Compound & Space group & System & Method & Remark & Result & lab value \\
\hline
LiBaSb & P6$_{3}$/mmc, #194 & - & r²SCAN+rVV10 & - & heat of formation -1.15 eV/atom & - \\
NbO$_{2}$ & I4$_{1}$/a, #88 & - & r²SCAN & - & volume per atom 11.7 Å^3/atom & - \\
Pb3BrF5 & Pm & - & r²SCAN & - & net magnetic moment μ 0.00 μ_B/atom & - \\
PbMgGe$_{2}$Cl$_{14}$ & P-3, #147 & - & vdW-DF-cx & - & calculated density 2.63 g/cm3; decomposition energy (negative if stable) 51 meV/atom & - \\
Ag2SeO4 & Fd-3m & - & r²SCAN & - & heat of formation -0.52 eV/atom & Ag2SeO4 (Fddd): formation enthalpy = -420.5 kJ/mol (compiled standard enthalpy of formation) \\
CsRh$_{2}$B$_{2}$ & I4/mmm, #139 & - & r²SCAN+rVV10 & - & theoretical energy band gap 0.00 eV & - \\
Pd/MgSe(3 ML)/InP(110) & - & - & GGA-PBEsol & - & log₁₀(midgap DOS) 13.01 per eV and cm²; work of separation W$_{sep}$ 1.11 J m-2 & - \\
CeRh$_{3}$B$_{2}$ (11-21) & P6/mmm, #191 & - & GGA-PBE & - & surface energy 1.75 J m-2 & - \\
Zr on nitride planes Al·Al·Al·Al·Al·Al·Ga·Al·Al·Al·Al·Ga·Ga·Ga on GaN at +0.5% strain, In in channel plane 4 & - & - & LDA & planes in order from the GaN & ⟨Φ$_{B}$⟩ 1.39 eV; buckling height of the least buckled nitride plane 0.53 Å; depth of the two-dimensional electron gas 7.24 Å; energy spacing of the quantised sub-bands 0.970 eV & - \\
La$_{2}$AlGe & Amm2, #38 & - & GGA-PBE & - & heat of formation -0.65 eV/atom & - \\
SrPt$_{2}$Sb$_{2}$ & P4/nmm, #129 & - & r²SCAN & - & volume per atom 23.4 Å^3/atom & - \\
LuNiF$_{7}$ & P2$_{1}$, #4 & NM calculation & r²SCAN+U & - & calculated density 5.54 g/cm3 & - \\
PbZrF$_{6}$ & C2/m, #12 & - & r²SCAN & - & heat of formation -3.53 eV/atom & - \\
CsLa$_{2}$Au$_{3}$Si$_{3}$ (0001) & P-6m2, #187 & - & GGA-PBE & - & surface energy 0.28 J m-2 & - \\
Rh$_{2}$BeSi & P4/mmm, #123 & - & r²SCAN & - & theoretical energy band gap 0.00 eV & - \\
IrGeAs & Pmn2$_{1}$, #31 & - & r²SCAN & - & volume per atom 17.1 Å^3/atom & - \\